We ran SevenNet-l3i5 (machine-learned potential) on 2H-Ge (biaxially strained by -1.2% in the (11-20) plane) (remark: without LO-TO splitting) and found that its highest optical phonon frequency at Γ is 225 cm-1. As measured, unstrained Ge (4-layer polytype, P63/mmc) has a highest zone-centre phonon of 299 cm⁻¹ (powder, Raman). When tantalum telluride (TaTe) (P-6m2) is calculated with r2SCAN+SOC, the DOS within ~0.4 eV of E_F is 0.663 states/eV per atom. We ran AM05 on Ga6N3PAs2 (P31m) (remark: doubtful: it includes the strain energy of another functional's geometry) and found that its heat of formation is -0.12 eV/atom. We ran r2SCAN+D3(BJ) on the Pt-Ag-Cu compound PtAgCu2 (I4/mmm) and found that its heat of formation is -0.06 eV/atom. We ran PET-OMat-S (machine-learned potential) on Ti4MoAl3 (I4/mmm) and found that its mean atomic volume is 16.1 Å³/atom. When the Sr-Ag-Ni-Zn compound SrAgNiZn (R3m) is calculated with GGA-PBEsol (remark: without LO-TO splitting), the highest optical phonon frequency at Γ is 222 cm-1. When CsMgZn3P3 (Pmm2) is calculated with HSE, the m_e* is 0.26 mₑ. When the Zr-Mn-Au compound ZrMnAu4 (C2/m) is calculated with r2SCAN+rVV10, the heat of formation is -0.48 eV/atom. We ran HSE on Cr2SiMoC4 (P3m1) (on the lattice of Ti2SiMoC4) and found that its total magnetic moment per atom is 0.74 μB/atom. We ran SevenNet-0+D3(BJ) (machine-learned potential) on lithium lanthanum tin oxide (LiLaSn2O6) (R3) and found that its heat of formation is -2.25 eV/atom. When YSc2In3N6 (P-3m1) is calculated with r2SCAN+rVV10, the m_e* is 0.41 mₑ. When calcium lead tin telluride (CaPb2SnTe4) (P4/mmm) (biaxially strained by -1.2% in the (001) plane) is calculated with r²SCAN, the strain perpendicular to the (001) plane is 0.172 %.